r2SCAN meta-GGA run on orthorhombic CoNb₅ (#65) finished: absorption cross section per unit volume of a small sphere in water from 400 to 700 nm = 12 μm²/μm³, absorption cross section per unit volume of a small sphere in water from 700 to 1350 nm = 3.4 μm²/μm³
HSE06 hybrid DFT run on C5H9NO2 (P212121) finished: computed smallest valence-to-conduction band separation at the same k-point = 6.87 eV, computed band gap with SOC = 6.81 eV
r2SCAN meta-GGA run on monoclinic K₅O₅Ta (#15) finished: energy above the hull (EAH) = 0.0 meV atom⁻¹, cohesive energy = 4.53 eV atom⁻¹, ρ = 3.72 g/cm3, SOC-corrected formation energy = -2.133 eV atom⁻¹
r2SCAN+rVV10 shifted to the HSE06 gap run on monoclinic MgNa₂PuTe₄ (#10) finished: long-wavelength refractive index = 3.59, high-frequency dielectric constant = 12.9, RI at 589 nm = 2.72, birefringence in the long-wavelength limit = 0.945, optical birefringence at 589 nm = 0.885, direct optical absorption onset E_onset at 1 μm⁻¹ = 0.45 eV
r2SCAN meta-GGA run on tetragonal Ge₄Ni₁₅Zn (#123) finished: per-atom electron population of the occupied Ni(3d) states = 8.9, mean energy of the filled nickel 3d states measured from the Fermi level = -2.00 eV, per-atom electron population of the occupied Zn(3d) states = 10, mean energy of the filled zinc 3d states measured from the Fermi level = -7.18 eV, per-atom electron population of the occupied Ge(4s) states = 1.5, mean energy of the filled germanium 4s states measured from the Fermi level = -9.78 eV
r2SCAN meta-GGA run on LaAgAuSi2 (I-4m2) finished: optical dielectric constant (real part, 633 nm) = 6.4, imaginary dielectric function ε_2(633 nm) = 15
r2SCAN+rVV10 run on CaLa2ScBi4 (P2/m) finished: EFG V_zz (Ca) = 0.12 ×10²¹ V/m², Ca-site field-gradient asymmetry parameter = 0.29, absolute value of the nuclear quadrupole coupling constant of calcium = 0.121 MHz, max. NQR freq. (Ca) = 0.026 MHz, EFG V_zz (Sc) = -0.42 ×10²¹ V/m², Sc-site field-gradient asymmetry parameter = 0.35
r2SCAN meta-GGA run on LaNiGe3 (Cmmm) finished: absorptive part of the interband relative permittivity at 3 eV = 14, absorptive part of the interband relative permittivity at 5 eV = 11
HSE06 hybrid DFT run on 3R-silver gallium oxide finished: computed smallest valence-to-conduction band separation at the same k-point = 3.42 eV, computed band gap with SOC = 2.01 eV [experimental value: band gap 2.5 eV (3-layer polytype, powder, diffuse reflectance); AgGaO2 (β, Pna21): band gap 2.1 eV]
r2SCAN meta-GGA run on Ag5Ga (C2/m) finished: elastic stiffness C44 = 16.2 GPa, elastic stiffness C55 = 20.9 GPa, elastic stiffness C66 = 27.8 GPa, elastic stiffness C15 = 13.5 GPa, elastic stiffness C25 = -14.7 GPa, elastic stiffness C35 = 1.9 GPa
r2SCAN meta-GGA run on orthorhombic AgPd₁₄Zn (#38) finished: avg. Bader charge (Pd) = -0.05 e, avg. Bader charge (Ag) = 0.10 e, avg. Bader charge (Zn) = 0.58 e
r2SCAN meta-GGA run on rhombohedral MgNi₄Sc₃ (#166) finished: unscreened free-carrier plasma energy ħω_p = 5.58 eV, minimum Drude plasma frequency over polarization directions = 5.51 eV, lowest plasmon excitation energy = 13.36 eV, negative of the ratio of the real to the imaginary part of the permittivity at 633 nm = 0.37, solar absorptance α_s (opaque) = 38 %, visible light transmittance of a 10 nm film = 46 %
r2SCAN meta-GGA run on AgBiVO5 (C2/c) finished: reflection dip wavelength λ_dip = 610 nm, reflectance R(λ_dip) = 14 %
r2SCAN+rVV10 run on cubic HfRaS₃ (#221) finished: elastic shear modulus = 50.5 GPa, elastic modulus = 126 GPa, lateral contraction ratio ν = 0.25, ρ = 6.64 g/cm3, bulk modulus = 83.7 GPa, universal elastic anisotropy (A_U) = 0.19
r2SCAN meta-GGA run on BaSc2Ni9 (R-3m) finished: average Bader volume of Ba = 20.2 Å^3, average Bader volume of Sc = 10.8 Å^3, average Bader volume of Ni = 13.9 Å^3
r2SCAN+rVV10 run on triclinic C₁₄H₁₈O₃ (#1) finished: computed bandgap = 4.42 eV
r2SCAN meta-GGA run on tetragonal Ga₅NiRh₄ (#123) finished: EFG V_zz (Ni) = 0.13 ×10²¹ V/m², Ni-site field-gradient asymmetry parameter = 0.00, absolute value of the nuclear quadrupole coupling constant of nickel = 0.507 MHz, max. NQR freq. (Ni) = 0.254 MHz
r2SCAN meta-GGA run on CaPd2Zn9 (P6/mmm) finished: absorptive part of the interband relative permittivity at 3 eV = 14, absorptive part of the interband relative permittivity at 5 eV = 4.7
r2SCAN meta-GGA run on rhombohedral ordered HfSb₀.₅As₀.₅ (#160) finished: avg. Bader charge (Hf) = 1.56 e, avg. Bader charge (Sb) = -1.32 e, avg. Bader charge (As) = -1.81 e
r2SCAN meta-GGA run on W2Cr3B4 (P21/c) finished: formation enthalpy = -0.39 eV atom⁻¹
r2SCAN meta-GGA run on BiInO3 (R3c) finished: bandgap pressure coefficient α_P = -13.8 meV/GPa, computed dE_g/d ln V = 1.15 eV, bulk modulus = 83.1 GPa
r2SCAN meta-GGA run on beta-calcium borohydride (#84) finished: bulk modulus = 20 GPa
HSE06 hybrid DFT run on Rb4NaNp3O12 (Im-3m) finished: computed bandgap = 2.91 eV
r2SCAN meta-GGA run on TaRu6In5 (Cmmm) finished: EFG V_zz (Ta) = 2.45 ×10²¹ V/m², Ta-site field-gradient asymmetry parameter = 0.06, absolute value of the nuclear quadrupole coupling constant of tantalum = 188 MHz, max. NQR freq. (Ta) = 40.2 MHz